monoclinic AlScTa2O8 (space group P2), at 4 GPa
functional: PET-OMat-S (machine-learned potential)
average volume per atom: 10.9 Å^3/atom

orthorhombic RhCu5Al6 (space group Pmmm)
functional: r2SCAN
average volume per atom: 13.0 Å^3/atom

Bi3SbSe3Te3 (space group Cm), +3% biaxial strain in the (001) plane
functional: PBEsol
average volume per atom: 31.3 Å^3/atom

β-H2NiO2
functional: rev-vdW-DF2
average volume per atom: 7.6 Å^3/atom
experiment: volume = 7.80 Å³/atom (293 K, diffraction)

monoclinic Mg2Cd2Se3Te (space group Cm)
functional: PBE+D3(BJ)
average volume per atom: 28.6 Å^3/atom

orthorhombic Te2V2O9 (space group Fdd2), +2% (001) biaxial strain
functional: PBE
average volume per atom: 14.5 Å^3/atom
experiment: unstrained Te2V2O9 (Fdd2): volume = 13.21 Å³/atom (diffraction)

tetragonal GeSc2Se2Te2 (space group I-4m2), -2% (001) biaxial strain
functional: PET-OMat-S (machine-learned potential)
average volume per atom: 25.6 Å^3/atom

SrCuNiAs2 (space group I-4m2), +1.5% uniaxial strain along [100]
functional: SevenNet-0 (machine-learned potential)
average volume per atom: 18.8 Å^3/atom